Calculated properties

Compound	Symmetry	Functional	Remark	Cell volume per atom [A^3/atom]	expt.
hcp cadmium	-	optB88-vdW	-	23	volume 21.59 Å³/atom (diffraction)
CsSCN	Pnma	vdW-DF2	-	28	volume 26.31 Å³/atom (diffraction)
cotunnite-type lead(II) bromide	-	B3LYP	-	61	volume 30.34 Å³/atom (diffraction)
alpha-K2Hg3Sn2S8	-	rev-vdW-DF2	-	28	volume 27.20 Å³/atom (293 K, diffraction)
chalcopyrite copper indium sulfide	I-42d, No. 122	optB86b-vdW	-	21	volume 21.04 Å³/atom (diffraction)
HfAu2	I4/mmm, No. 139	GGA-PBE	-	19	-
C15 LuFe2	Fd-3m, No. 227	LAK	-	17	-
layered perovskite distrontium ruthenate	-	r2SCANh	-	14	volume 13.60 Å³/atom (diffraction)
MoI2 (molybdenum diiodide)	Cmce, No. 64	PBE0	it relaxed far from the starting structure	39	volume 34.64 Å³/atom (diffraction)
Nb2SnC MAX phase	P63/mmc	LDA	-	15	-
SrMg3SiN4	I41/a, No. 88	GGA-PBEsol	-	12	volume 12.40 Å³/atom (293 K, diffraction)
Co3S4 (tricobalt tetrasulfide)	Fd-3m, No. 227	MS2	-	15	volume 14.91 Å³/atom (diffraction)
ZnAs2	P21/c	OFR2	-	23	volume 23.29 Å³/atom (diffraction)
β-thorium disilicide	-	r2SCAN+rVV10	-	20	volume 20.38 Å³/atom (diffraction)
σ-Ta2Al	P42/mnm, No. 136	r²SCAN	-	17	-
scheelite-type lithium gadolinium fluoride	-	LAK	-	13	-